Ca3V2O8 [C2/m] | LDA+U | computed band gap 3.57 eV; vs experimental value: Ca3V2O8 (R3c): band gap = 3.55 eV (powder, UV-vis diffuse reflectance)